trigonal Ge2Sc2Te5 [P-3m1], neutral Cu at an interstitial site, simulation box of 36 atoms
functional: rev-vdW-DF2
calculated widest gap near the Fermi level: 0.559 eV
calculated gap between filled and empty levels: 0.000 eV

HfZrS3Se [P3m1], I substituting for S (site 1 of 3), 1 in 12
functional: DFT (PBE)
calculated widest gap near the Fermi level: 0.365 eV
calculated gap between filled and empty levels: 0.000 eV

SmSI-type HfNCl, neutral Hf vacancy, (0001) biaxial strain ε = +1.6% (indexed on the ordered crystal's axes), 24 atoms per cell
functional: DFT (LDA)
calculated widest gap near the Fermi level: 2.114 eV
calculated gap between filled and empty levels: 0.141 eV
lab value: undoped HfNCl (β, R-3m): band gap 3.5 eV (indirect, approximate)

AlN, neutral Al self-interstitial, -1.5% biaxial strain in the (0001) plane, 36-atom supercell
functional: DFT (PBE)
remark: doubtful: the moment doesn't fit the electron count, so bands are partly filled on this k-mesh
calculated widest gap near the Fermi level: 1.769 eV
calculated gap between filled and empty levels: 0.000 eV
lab value: undoped AlN (adamantine, P63mc): band gap 6.2 eV (300 K)

MgCdZnO3 [Cm], Li substituting for Zn, 1 in 6
functional: r2SCAN+rVV10
calculated widest gap near the Fermi level: 1.545 eV
calculated gap between filled and empty levels: 0.000 eV

monoclinic CrPS4 [C2/m]
functional: r2SCAN+rVV10
calculated widest gap near the Fermi level: 1.251 eV
calculated gap between filled and empty levels: 1.251 eV
lab value: optical gap 1.4 eV (optical absorption edge)

monoclinic Ga2AlAs3 [Cm], neutral Cu at an interstitial site, 24-atom supercell under -1.6% (10-10) biaxial strain ({211} of the parent cubic lattice)
functional: DFT (PBE)
calculated widest gap near the Fermi level: 0.460 eV
calculated gap between filled and empty levels: 0.000 eV

rhombohedral HfSiC2 [R3m]
functional: DFT (r2SCAN)
calculated widest gap near the Fermi level: 1.599 eV
calculated gap between filled and empty levels: 1.599 eV

orthorhombic SrPbTi2O6 [Pmm2]
functional: MS2
calculated widest gap near the Fermi level: 2.371 eV
calculated gap between filled and empty levels: 2.371 eV
lab value: Pb0.5Sr0.5TiO3 (alloy): optical gap 3.55 eV (film)

Si3GeO8 [P1], neutral Ge-on-Si antisite (site 2 of 3), 24-atom cell
functional: DFT (r2SCAN)
calculated widest gap near the Fermi level: 5.427 eV
calculated gap between filled and empty levels: 5.427 eV

molybdomenite (PbSeO3), Au atom occupying a Pb lattice site, 1-in-6 replacement
functional: DFT (LDA)
calculated widest gap near the Fermi level: 1.849 eV
calculated gap between filled and empty levels: 0.064 eV
lab value: undoped PbSeO3 (P21/m): band gap 3.17 eV

orthorhombic NaSnP [Cmc21], S atom occupying a P lattice site, (10-10) biaxial strain ε_∥ = +1% (ordered-cell indexing), 1 of 8 sublattice sites
functional: DFT (PBE)
calculated widest gap near the Fermi level: 0.337 eV
calculated gap between filled and empty levels: 0.000 eV
lab value: undoped NaSnP (P63mc): optical gap 0.95 eV (from a Tauc plot for an indirect gap, at an unstated temperature, by diffuse reflectance)

trigonal HfSnS4 [P-3m1], Al atom occupying a Hf lattice site, doped with 25% aluminum
functional: r2SCAN+D3(BJ)-ATM
calculated widest gap near the Fermi level: 1.174 eV
calculated gap between filled and empty levels: 0.000 eV

triclinic Ge4Si [P-1]
functional: DFT (PBE)
calculated widest gap near the Fermi level: 0.250 eV
calculated gap between filled and empty levels: 0.250 eV
lab value: Ge0.8Si0.2 (diamond, random alloy, Fd-3m): band gap 0.85 eV (300 K)

Ga3Al3As5Sb [P3m1], P substituting for As (site 3 of 5), 1 in 15
functional: PBEsol0
calculated widest gap near the Fermi level: 1.094 eV
calculated gap between filled and empty levels: 1.094 eV

CSi2O6 [C2]
functional: DFT (LDA)
calculated widest gap near the Fermi level: 6.084 eV
calculated gap between filled and empty levels: 6.084 eV